Calculated properties

Ruddlesden-Popper Ba2SnO4 (I4/mmm) by r²SCANh+SOC → computed minimum direct energy gap 4.589 eV
ordered Mg<sub>0.75</sub>Zn<sub>0.25</sub>O (No. 25) by r²SCAN+D3(BJ) → computed minimum direct energy gap 3.534 eV
Al<sub>5</sub>P<sub>2</sub>As<sub>2</sub>N (No. 160) by HSE06 → computed minimum direct energy gap 0.670 eV, hole effective mass (harmonic mean over directions) 0.326 m_e
Fr<sub>2</sub>NaScBr<sub>2</sub>Cl<sub>4</sub> (No. 139) by TASK → computed minimum direct energy gap 4.651 eV
ScGaAlN<sub>3</sub> (No. 107), at 2.5 GPa by DD-PBE0 → computed minimum direct energy gap 1.536 eV
ordered Ge<sub>0.25</sub>Si<sub>0.75</sub> (No. 115), +3% shear strain between [100] and [001] by HSE06 → computed minimum direct energy gap 1.125 eV
cubic Ca<sub>2</sub>Sn by optB86b-vdW → computed minimum direct energy gap 0.683 eV [lab value: Ca2Sn (PbCl2 type, Pnma): band gap = 0.9 eV]
CsRbTeF6 (P3), +1% biaxial strain in the (0001) plane by HSE06 → computed minimum direct energy gap 6.294 eV
InGa<sub>2</sub>Al<sub>3</sub>N<sub>6</sub> (No. 156) by vdW-DF3-opt2 → computed minimum direct energy gap 1.246 eV
Ca3BAsO3 (P63/mmc) by M11-L → computed minimum direct energy gap 2.785 eV
Sr<sub>4</sub>ZnCdP<sub>2</sub>As<sub>2</sub> (No. 6) by r²SCAN → computed minimum direct energy gap 0.771 eV
LaLuV<sub>2</sub>O<sub>8</sub> (No. 119), +0.5% biaxial strain in the (001) plane by HSE06 → computed minimum direct energy gap 4.647 eV, energy relative to the unstrained structure 0.459 meV per atom, average of the two in-plane principal stresses (tension taken as positive) 1.045 GPa
Sc3AsS2Se4 (Cm) by HSE03 → computed minimum direct energy gap 1.499 eV
Cs<sub>2</sub>NaIrCl<sub>6</sub> (No. 225), +1.6% uniaxial strain along [110], other dimensions held by r²SCAN → computed minimum direct energy gap 1.925 eV
SrZnTeO5 (C2/c) by HSE06 → computed minimum direct energy gap 3.690 eV
BePb2Zn2Te5 (R3m) by HSE06 → computed minimum direct energy gap 1.166 eV, hole effective mass (harmonic mean over directions) 0.527 m_e
RbSnScF<sub>6</sub> (No. 1) by WC → computed minimum direct energy gap 4.693 eV
In<sub>2</sub>Al<sub>3</sub>As<sub>3</sub>P<sub>2</sub> (No. 44), at 6 GPa by optB88-vdW → computed minimum direct energy gap 1.255 eV
CsAgSn2O3 (C2) by HSE06 → computed minimum direct energy gap 1.928 eV
CdHg2Zn2Se5 (I-4m2), on the lattice of MgHg2Zn2Se5 by r²SCAN → computed minimum direct energy gap 0.499 eV
ZnCdSSe (No. 8), +1% biaxial strain in the (001) plane by HISS → computed minimum direct energy gap 2.554 eV [lab value: Cd0.5Zn0.5S0.5Se0.5 (wurtzite, P63mc): band gap = 2.43 eV (film, 300 K, optical transmission)]
ordered Sn<sub>0.25</sub>Si<sub>0.75</sub> (No. 156), -3% uniaxial strain along [0001], other dimensions held by r²SCANh (remark: doubtful) → computed minimum direct energy gap 0.657 eV
AlGeSe (No. 166) by HSE06+D3(BJ) → computed minimum direct energy gap 1.428 eV
YLuO<sub>3</sub> (No. 62) by HSE06 → computed minimum direct energy gap 6.107 eV
Sr<sub>2</sub>CdO<sub>3</sub> (No. 139), at 16 GPa by HSE06 → computed minimum direct energy gap 3.832 eV
zinc-blende CdSe (F-43m), +3% biaxial strain in the (111) plane by HSE06 → computed minimum direct energy gap 1.277 eV [lab value: unstrained CdSe (sphalerite, F-43m): band gap = 1.7 eV (300 K, direct)]
BaTeF6 (C2/m), on the lattice of SrTeF6 by DD-RSH-CAM (remark: doubtful: a control may not isolate what it is meant to, or may not be quite as described) → computed minimum direct energy gap 8.333 eV
roquesite (CuInS<sub>2</sub>) by HSE12s → computed minimum direct energy gap 1.602 eV [lab value: band gap = 1.53 eV (chalcopyrite)]
rhombohedral RbLi2Sb (R-3m, rhombohedral) by HSE12 → computed minimum direct energy gap 1.289 eV, hole effective mass (harmonic mean over directions) 0.314 m_e
Al<sub>4</sub>NAs<sub>2</sub>Sb (No. 82) by HSE06 → computed minimum direct energy gap 0.826 eV, hole effective mass (harmonic mean over directions) 0.342 m_e
BeZn<sub>2</sub>Te<sub>3</sub> (No. 156), at 1 GPa by r²SCAN+SOC → computed minimum direct energy gap 2.085 eV
RbMg<sub>4</sub>Sb<sub>3</sub> (No. 123), at 4 GPa by HSE06 → computed minimum direct energy gap 1.196 eV